- RbBe2P3O10 (C2/c): r²SCAN calculated E_gap 6.43 eV
- La2SeS (Pmmn): HSE calculated E_gap 0.00 eV
- RaCuCmO2(BO3) (P4bm): HSE calculated E_gap 2.69 eV
- Ba2CuIrO6 (I4/mmm): HSE calculated E_gap 1.82 eV
- Bi2GaLa (P2_1/m): HSE calculated E_gap 0.00 eV
- CsMoO11N3 (C2): HSE calculated E_gap 4.42 eV
- ZrMg5Sc4 (P4/mmm): r²SCAN calculated E_gap 0.00 eV
- Pb3O5C (Pnma): HSE calculated E_gap 3.52 eV
- WTl2Br6 (I4/m): HSE calculated E_gap 1.11 eV
- PuCrK2S4 (P2/m): HSE calculated E_gap 0.82 eV
- Np2CoCaN4 (Cmcm): r²SCAN calculated E_gap 0.00 eV
- C20H14O4 (P-1): HSE calculated E_gap 3.12 eV
- Y5Ir4Zn (P4/mmm): r²SCAN calculated E_gap 0.00 eV
- Zn2LuNaF8 (I422): HSE calculated E_gap 6.96 eV
- InRh2Si (P4/mmm): r²SCAN calculated E_gap 0.00 eV
- C15H18N2O4S (P-1): HSE calculated E_gap 3.79 eV
- AlZn2MgY4 (R-3m): r²SCAN calculated E_gap 0.00 eV
- Sc2YNa3Te6 (C2/m): HSE calculated E_gap 1.54 eV
- C13H9Cu2N3O4 (Pc): r2SCAN+rVV10 calculated E_gap 1.62 eV
- NiAsF (P21): HSE calculated E_gap 0.69 eV
- Np3YTl4Se8 (R-3m): HSE calculated E_gap 1.69 eV
- Cs4AgSb2Cl12 (R-3m): r2SCAN+rVV10 calculated E_gap 0.00 eV
- Fr2NaCmBr6 (Fm-3m): r2SCAN+rVV10 calculated E_gap 3.65 eV
- ThP2N4 (C2): HSE calculated E_gap 3.01 eV
- UTeF (P-6m2): HSE calculated E_gap 0.34 eV
- NpCs2B2O7 (C2/c): HSE calculated E_gap 3.77 eV
- GaIn4Mg3Ba2 (P-4m2): r²SCAN calculated E_gap 0.00 eV
- Ti2Ba2F11 (P3_221): HSE calculated E_gap 0.49 eV
- SnCuAsS4 (Imma): HSE calculated E_gap 0.66 eV
- VKO3 (P2_1/m): HSE calculated E_gap 4.09 eV; vs experiment: VKO3 (Pbcm): band gap = 3.1 eV (powder, 295 K, diffuse reflectance)
- NiAu2Te2 (Ibam): HSE calculated E_gap 0.00 eV
- In3Na3TeS8 (R-3m): r²SCAN calculated E_gap 1.49 eV